First-principles data

crystal; symmetry; system; functional; remark; result; measured
AlN; Fm3̄m; (110) surface plane, 15.7 Å film; LAK; -; conduction band minimum below the vacuum level 3.02 eV; AlN (P63mc): electron affinity 1.9 eV
WTeSe; Pm; freestanding sheet, 2 layers; PBE+D3(BJ); doubtful; electronic DOS in a window of about ±0.2 eV centered on the Fermi energy 0.141 states/eV per atom; -
L12 TaCo₃; -; neutral cobalt antisite on the tantalum site, 32-atom cell; WC; -; "total magnetic moment per cell 7.781 Bohr magnetons; largest single-site spin moment (m_max) 1.815 Bohr magnetons"; -
SnBiSbTe₄; R3m; freestanding sheet, 1 layer; rev-vdW-DF2; -; theoretical band gap E_g 0.71 eV; -
scheelite-type PbWO₄; -; (001) surface plane, 6.0 Å film; SevenNet-0 (machine-learned potential); -; surface formation energy 0.20 J/m2; -
ordered Ba₀.₅Sr₀.₅TiO₃; I4mm; -; rigid-ion Morse (force field); doubtful; atomic volume 12.5 Å^3/atom; -
face-centered cubic Sn; -; (111) surface plane, 13.9 Å film; DFT-PBE; -; theoretical band gap E_g 0.00 eV; bulk Sn (Fd-3m): band gap 0 eV (at an unstated temperature)
zinc blende Si₀.₅Ge₀.₅; -; -; DFT-PBE; -; "theoretical largest energy gap near the Fermi level 0.612 eV; theoretical HOMO-LUMO gap 0.612 eV"; Si0.5Ge0.5 (alloy, amorphous): optical gap 1.45 eV (film, hydrogenated a-Si,Ge:H, about 50 at.% Ge, glow discharge, Tauc plot)
Ga5AlAs6; P3m1; In substituting for Ga (site 2 of 5), 1 in 15; DFT-PBEsol; -; substitution energy 0.31 eV; -
ScGa2AlO6; R3; -; DFT-PBE; doubtful; directional harmonic mean hole mass ⟨1/m_h*⟩⁻¹ 2.067 m0; -
VPtSi; F4̄3m; (110) surface plane, 8.2 Å film; PET-OMat-S (machine-learned potential); -; surface formation energy 1.69 J/m2; -
zinc blende Sn₀.₅Ge₀.₅; -; indium replacing tin, 25% In; DFT-r2SCAN; -; "lattice parameter a 6.127 angstrom; average distance from the dopant site to its 4 nearest neighbors 2.638 angstrom; per-atom volume change ΔV/V_0 -0.023 %"; -
Ta₂O₅; Pmmn; (010) surface plane, 19.7 Å film; HSE06@PBE; -; theoretical minimum vertical band gap 3.958 eV; bulk Ta2O5 (Amm2): band gap 4.0 eV (powder, diffuse reflectance)
GaAl2B3N6; P3m1; -; HSE03; -; "theoretical largest energy gap near the Fermi level 4.678 eV; theoretical HOMO-LUMO gap 4.678 eV"; -
alpha-GeS; -; -; HSE06@PBE; -; theoretical minimum vertical band gap 1.772 eV; smallest direct gap 1.6 eV (single crystal, room-temperature absorption)
RbLi₂H₃; P3̄m1; magnesium replacing lithium, 1 in 8; RPBE; doubtful: it includes the strain energy of another functional's geometry; substitution energy 1.07 eV; -